* tetragonal uranium diarsenide (UAs2) in P4/nmm: DFT-PBE formation energy -0.66 eV per atom; vs experiment: formation enthalpy = -251 kJ/mol (298 K)
* orthorhombic AgCs2F4 in Cmce: DFT (LDA) formation energy -2.28 eV per atom
* cubic CABB (Cs2AgBiBr6) in Fm-3m: RPBE formation energy -1.13 eV per atom
* orthorhombic germanium monosulfide in Pnma: MACE-MPA-0 (a learned potential that was trained on PBE), at its own relaxed structure and not DFT's formation energy -0.26 eV per atom; vs experiment: formation enthalpy = -69 kJ/mol, or -0.358 eV/atom (orthorhombic)
* L12 PbPd3: DFT-HSE06 formation energy -0.45 eV per atom; vs experiment: formation enthalpy = -118.4 kJ/mol, or -0.3068 eV/atom (high-temperature direct synthesis calorimetry)
* Cs2CdSn3Se8 in P212121: r²SCAN0 formation energy -0.85 eV per atom
* monoclinic InCdCsTe3 in C2/c: r²SCANh formation energy -0.86 eV per atom
* hexagonal AgGdGe in P-62m: DFT-r2SCAN formation energy -0.67 eV per atom
* Ba(N3)2 in P21/m: DFT-PBE formation energy -0.16 eV per atom; vs experiment: formation enthalpy = -22.3 kJ/mol (298.15 K)
* layered LCO in R-3m: r²SCAN+D4 formation energy -1.78 eV per atom; vs experiment: formation enthalpy = -678.1 kJ/mol (powder, 298 K, high-temperature oxide melt drop solution calorimetry)
* Heusler SnMnRh2 in Fm-3m: DFT (LDA) formation energy -0.30 eV per atom
* rhombohedral rhenium(III) chloride (ReCl3) in R-3m: PBE+D3 formation energy -0.77 eV per atom; vs experiment: formation enthalpy = -264 kJ/mol (298 K)
* CsSmGeSe4 in P212121: DFT-PBE formation energy -1.17 eV per atom
* rhombohedral indium monoselenide: DFT-PBEsol formation energy -0.48 eV per atom; vs experiment: formation enthalpy = -118 kJ/mol (rhombohedral, 298 K)
* chalcopyrite ZGP: BLYP formation energy -0.25 eV per atom; vs experiment: formation enthalpy = -96.7 kJ/mol
* VOCl in Pmmn: vdW-DF2 formation energy -2.13 eV per atom; vs experiment: formation enthalpy = -607 kJ/mol, or -2.097 eV/atom (298.15 K)
* TlInP2Se6 in P-1: BLYP (remark: it relaxed far from the starting structure) formation energy -0.28 eV per atom
* chalcostibite copper antimony disulfide: vdW-DF2 formation energy -0.33 eV per atom; vs experiment: formation enthalpy = -126.9 kJ/mol (powder, 298 K, EMF with a Cu+ solid electrolyte)
* triclinic Cs2In2Te6O16 in P-1: r²SCAN+D3 formation energy -1.42 eV per atom
* vacancy-ordered double perovskite cesium tin(IV) bromide: PBE0 formation energy -1.39 eV per atom
* tetragonal Ru2Ge3 in P-4c2: HSE06+D3 formation energy -0.56 eV per atom
* 8H hexagonal perovskite Ta3Ba4LiO12: BLYP formation energy -3.10 eV per atom
* KB6 in Pm-3m: optB88-vdW formation energy -0.10 eV per atom
* rock salt niobium mononitride: optB86b-vdW formation energy -1.18 eV per atom; vs experiment: NbN (phase not stated): formation enthalpy = -59 kcal/mol (298 K)
* cubic trichromium silicide (Cr3Si) in Pm-3n: vdW-DF-cx formation energy -0.37 eV per atom; vs experiment: formation enthalpy = -30 kcal/mol (298 K)
* tetragonal yttrium chromate(V) (YCrO4) in I41/amd: DFT-PBEsol formation energy -2.68 eV per atom
* rhombohedral zinc silicate (Zn2SiO4) in R-3: DFT-PBEsol formation energy -2.09 eV per atom; vs experiment: formation enthalpy = -1644 kJ/mol, or -2.434 eV/atom (willemite, 298 K)
* tetragonal Cr5B3 in I4/mcm: HSEsol formation energy 0.03 eV per atom; vs experiment: formation enthalpy = -248.9 kJ/mol, or -0.3225 eV/atom (tetragonal, 298 K)
* cubic ruthenium(IV) oxide (RuO2) in Pa-3: optB86b-vdW formation energy -1.15 eV per atom; vs experiment: RuO2 (P42/mnm): formation enthalpy = -304.6 kJ/mol, or -1.0523 eV/atom (298 K)
* huebnerite manganese(II) tungstate: r²SCAN0 formation energy -2.33 eV per atom; vs experiment: formation enthalpy = -312.5 kcal/mol (298 K, combustion calorimetry)
* orthorhombic bismuth(III) sulfide: DFT-HSE06 formation energy -0.36 eV per atom; vs experiment: formation enthalpy = -143.1 kJ/mol (bismuthinite)
* filled skutterudite Ru4EuSb12: LAK formation energy -0.30 eV per atom